Formula; Space group; Case; Functional; Remark; Result; experiment
stannite-type CdCu₂Se₄Sn; -; -; PET-OMAD-S+D3(BJ) (machine-learned potential); -; enthalpy of formation -0.27 eV/atom; -
sigma-AlTa₂; #136; at a pressure of 2.5 GPa; DFT-r2SCAN; -; average volume per atom 16.8 A^3/atom; -
trigonal CoNiPt₂; #156; biaxially strained by +1.5% in the (0001) plane; EAM (force field); -; "strain-induced change in total energy 5.781 meV/atom; ⟨σ∥⟩ (tension positive) 4.666 GPa"; -
Heusler InMgNi₂; -; biaxially strained by -1.5% in the (001) plane; DFT-PBE; -; average volume per atom 14.7 A^3/atom; -
tetragonal CrN; #139; (001) biaxial strain, ε∥ = +1%, ε⊥ = 0; SevenNet-l3i5 (machine-learned potential); -; "strain-induced change in total energy 2.020 meV/atom; ⟨σ∥⟩ (tension positive) 3.583 GPa"; -
monoclinic AlN₅Nb₄; #12; biaxially strained by -3% in the (100) plane; LAK; -; average DOS within approximately ±0.2 eV of the Fermi level 0.312 states/eV per atom; -
fcc Ir; Fm-3m; -; DFT-PBE; -; average volume per atom 14.5 A^3/atom; volume 14.15 Å³/atom (diffraction)
tetragonal NbVZn₆; #123; biaxially strained by -1.5% in the (001) plane; DFT-PBE; -; "average DOS within approximately ±0.2 eV of the Fermi level 0.434 states/eV per atom; strain-induced change in total energy 4.226 meV/atom; ⟨σ∥⟩ (tension positive) -3.002 GPa"; -
orthorhombic CdP₄Zn; #22; at the lattice parameters of CdZnAs₄; vdW-DF-cx; -; theoretical smallest direct gap 1.050 eV; -
monoclinic Au₄Cu₃PdSn₄; #12; +1.6% [010] uniaxial strain, lateral dimensions fixed; WC; -; average DOS within approximately ±0.4 eV of the Fermi level 0.359 states/eV per atom; -
BrISn; -; free-standing 2D crystal; DFT-r2SCAN; doubtful; conduction band minimum below the vacuum level 4.03 eV; -
triclinic Al₅O₁₂ScW; #1; -; DFT-PBE; -; theoretical electronic band gap 2.96 eV; -